Calculated properties

monoclinic Pb5S3Te2 (C2/m, #12) / optB88-vdW / cell volume per atom: 30.9 Å3/atom
monoclinic plumbous chloride (P21/m, #11) / DFT (PBEsol) / cell volume per atom: 28.8 Å3/atom; vs measured: PbCl2 (Pnma): volume 25.91 Å³/atom (diffraction)
rhombohedral Pb2CdSnTe4 (R3m, #160) / PET-OMat-S (machine-learned potential) / cell volume per atom: 33.1 Å3/atom
monoclinic InGa6As4Sb3 (Cm, #8) / DFT (r2SCAN) / cell volume per atom: 26.0 Å3/atom
rhombohedral NaBiTe2 (R-3m, #166) / BLYP / cell volume per atom: 36.0 Å3/atom
tetragonal Mg2Sc2Pt4B (I4/mmm, #139) / r²SCAN+SOC / cell volume per atom: 16.1 Å3/atom
rhombohedral Sr2NiAl (R3m, #160) / DFT (PBEsol) / cell volume per atom: 31.2 Å3/atom
orthorhombic AgGaSeTe (I212121, #24) / DFT (PBEsol) / cell volume per atom: 27.0 Å3/atom
tetragonal magnesium telluride (P42/mnm, #136) / PET-MAD-S 1.6 (machine-learned potential) / cell volume per atom: 35.3 Å3/atom; vs measured: MgTe (P63mc): volume 32.42 Å³/atom (diffraction)
monoclinic Sn5S2Te3 (Cm, #8), +1% biaxial strain in the (001) plane / SevenNet-0 (machine-learned potential) (remark: doubtful: it relaxed to a cell whose proportions differ from the given one's by over 8%) / cell volume per atom: 30.5 Å3/atom
tetragonal Ta2HfW5 (P-4m2, #115) / SevenNet-l3i5 (machine-learned potential) / cell volume per atom: 17.1 Å3/atom
trigonal W2Cu (P-3m1, #164) / DFT (r2SCAN) / cell volume per atom: 14.7 Å3/atom
tetragonal Hf8Rh2AgAu (I4/mmm, #139) / HSEsol / cell volume per atom: 19.2 Å3/atom
AgHg2InSe4 (Cm) / HISS+SOC / cell volume per atom: 28.2 Å3/atom
Na3Ag2AuF6 (C2/m) / MS-PBEl / cell volume per atom: 16.2 Å3/atom
monoclinic ZrTiZnN (P2/m, #10) / DFT (PBEsol) / cell volume per atom: 14.4 Å3/atom
orthorhombic Sr2AgGa (Amm2, #38) / hybrid DFT (HSE06) / cell volume per atom: 32.7 Å3/atom
orthorhombic Hf4Nb4ZnIn (Cmmm, #65) / PET-OMat-S (machine-learned potential) / cell volume per atom: 19.8 Å3/atom
hexagonal Sr2NiCuSb2 (P-6m2, #187) / r²SCAN+rVV10 / cell volume per atom: 25.3 Å3/atom
WC-type molybdenum monophosphide / DFT (PBEsol) / cell volume per atom: 14.1 Å3/atom; vs measured: volume 14.35 Å³/atom (diffraction)
AuCd-type MoPt / PET-MAD-S 1.6 (machine-learned potential) / cell volume per atom: 15.1 Å3/atom
trigonal SrHfV2O8 (P-3m1, #164) / DFT (r2SCAN) / cell volume per atom: 15.6 Å3/atom
rhombohedral HfSi6C2Ge5 (R3m, #160) / MACE-MPA-0 (machine-learned potential) / cell volume per atom: 19.1 Å3/atom
BiGaSe2Te (P21/m), at 3 GPa / r²SCAN+D3(BJ) / cell volume per atom: 25.8 Å3/atom